formula, space group, case, functional, remark, result, experiment
iridium, -, "neutral O interstitial (O_i), 27-atom supercell, elemental reference states", DFT-PBE, doubtful: it includes the strain energy of another functional's geometry, formation energy E_f 5.62 eV, -
Li2AuP, P63/mmc, "Cd substituting for Li, 1 in 16", AM05, -, density of states within about 0.4 eV of the Fermi energy 0.134 states/eV per atom, -
Ti2ZrCN2, I4mm, -, DFT-r2SCAN, -, enthalpy of formation -1.66 eV/atom, -
W2MoS8O, Cmmm, -, PET-MAD-S 1.6 (machine-learned potential), -, bulk modulus 90 GPa, -
MoN, P63/mmc, "neutral N vacancy, 32-atom cell, Mo-rich", DFT-r2SCAN, -, formation energy E_f 0.57 eV, -
Ge2SSe, Pmc21, "sheet, 3 layers", HSE06@PBE, -, calculated energy gap 1.55 eV, "bulk Ge2SSe (alloy, Pnma): band gap = 1.28 eV (optical absorption)"
Mo2CoS4, C2/m, "(100) surface, 5.5 Å film", DFT-PBEsol, -, nearest-neighbor distance averaged over all atoms 2.187 angstrom; distance between the top and bottom atomic planes of the slab 4.615 angstrom; minimum nearest-neighbour distance 2.169 angstrom, -
cattierite (cobalt disulphide), -, -, HSEsol, -, largest local magnetic moment (spin contribution) 1.103 μB, "ordered moment = 0.85 μB (for Co, neutron diffraction)"